When HfGeSi2O8 (I-4m2, tetragonal) ((001) in-plane biaxial strain of -3%) is calculated with PBE0, the calculated smallest direct gap is 4.395 eV.
When orthorhombic TaLaO4 ((001) in-plane biaxial strain of +2.4%) is calculated with DFT-PBEsol, the lattice constant a is 4.039 Å, the lattice constant b is 15.02 Å, the lattice constant c is 5.485 Å, the density is 7.665 g/cm³, the mean distance to the nearest neighbour is 2.034 Å and the shortest distance from Ta to its first shell of neighbours is 1.925 Å. As measured, TaLaO4 (Cmc21) has a = 3.935, b = 14.757, c = 5.633 Å (diffraction, on the paper's own axes).
We ran PBEsol+D3(BJ) on GeO2 (C2/c, monoclinic) (+1% (001) biaxial strain, out-of-plane dimension fixed) and found that its mean electron effective mass is 0.56 electron masses.
We ran DFT (LDA) on ordered SnS0.5Se0.5 (Pmn21, orthorhombic) (remark: without LO-TO splitting) and found that its highest zone-center phonon frequency is 250 cm⁻¹.
We ran DFT-PBEsol on AgRbO (P4/nmm, tetragonal) and found that its mean electron effective mass is 0.64 electron masses.
When Sc2LaS4I (P4/mmm, tetragonal) is calculated with DFT (LDA) (remark: without LO-TO splitting), the highest zone-center phonon frequency is 331 cm⁻¹.
When GaSiGe2 (P1, triclinic) (P1 chemical order, 50% hetero-pairs) is calculated with DFT (LDA) (remark: doubtful), the density of states within about 0.4 eV of the Fermi level is 0.342 states/eV per atom.
We ran DFT-PBEsol on Ga2ZnNi (P-3m1, trigonal) (pressure: 2 GPa) (remark: without LO-TO splitting) and found that its highest zone-center phonon frequency is 288 cm⁻¹.